Calculated properties

* RhNbO4, (001)-cut slab, approximately 13 Å thick, indexed in the unit cell of the ordered structure: HISS+SOC theoretical minimum direct energy gap 3.069 eV
* cuprite (Cu2O): HSEsol theoretical widest gap in the density of states around EF 2.027 eV, theoretical electronic gap between occupied and empty levels 2.027 eV [measured: band gap 2.17 eV (cuprite, single crystal, 1.2 K, optical absorption)]
* Mg4ScSe5 (I4/mmm), (100) surface, 7.7 Å film: hybrid DFT (HSE06) WF 3.2 eV
* Ti4Nb3VN8 (Cm, No. 8), Mo on the Ti site (Mo_Ti) (site 3 of 4), 1-in-12 replacement: hybrid DFT (HSE06) (remark: doubtful: the cell isn't fully relaxed) density of states N(E) averaged over approximately EF ± 0.4 eV 0.274 states/eV per atom
* Al2Cu, (010)-cut slab, thickness ≈ 8 Å, indexed as {110} in the underlying cubic cell, Co substituted for the outermost Cu: hybrid DFT (HSE06) (remark: doubtful) density of states N(E) averaged over approximately EF ± 0.2 eV 0.331 states/eV per atom
* ScCuOS (P4/nmm, No. 129), (100) surface, 7.2 Å thick layer: MACE-MPA-0 (machine-learned potential) (remark: doubtful: the cells may differ in a second way, such as a distortion that only some of them made, so their differences needn't come from the stated change) γ_surf 0.7 J m-2
* TiV5Mn4 (P4/mmm, No. 123), (110) surface, 8.1 Å thick layer: hybrid DFT (HSE06) density of states N(E) averaged over approximately EF ± 0.2 eV 0.574 states/eV per atom
* La5GaTe8 (I-4), Ca substituting for La (site 2 of 2), 1 in 10: DFT (r2SCAN) substitutional energy 1.4 eV
* Zr3Co2Ag (P4/mmm): MS2 (remark: doubtful: the cells may be in different spin or electronic states, so their differences needn't come from the stated change) density of states N(E) averaged over approximately EF ± 0.4 eV 1.173 states/eV per atom
* Zr3Mn3Ir3SiGe2 (Imm2, No. 44): SevenNet-l3i5 (machine-learned potential) (remark: doubtful: it relaxed to a cell whose proportions differ from the given one's by over 8%) polycrystalline transverse sound velocity 1.976 km s⁻¹, Debye temperature (elastic) 268.9 K
* K3BAs2 (C2/c, No. 15), S on the As site (S_As), 1-in-8 replacement: LC-ωPBE total spin magnetic moment of the cell 1 Bohr magnetons, largest on-site spin moment 0.232 Bohr magnetons
* NiAgZn4 (C2/m, No. 12): DFT (PBEsol) frequency of the lowest Γ-point optical mode (negative values denote imaginary frequencies) 22.97 cm⁻¹
* TaMo3S4Te4 (Pm, No. 6), neutral antisite Mo on the Te sublattice (Mo_Te) (site 2 of 4), supercell size: 24 atoms, reference: pure elements: rVV10 E_form 3.3 eV
* AuAg2 (I4/mmm), neutral Au vacancy, 27-atom cell: r²SCAN+SOC density of states N(E) averaged over approximately EF ± 0.4 eV 0.254 states/eV per atom
* Fe2Ga2S5, In on the Fe site (In_Fe) in a sheet, 1-in-8 replacement: HISS (remark: not the ground state) total spin magnetic moment of the cell 27.22 Bohr magnetons, largest on-site spin moment 3.611 Bohr magnetons
* CrPO5 (P4/n, No. 85): rVV10 frequency of the lowest Γ-point optical mode (negative values denote imaginary frequencies) 139.9 cm⁻¹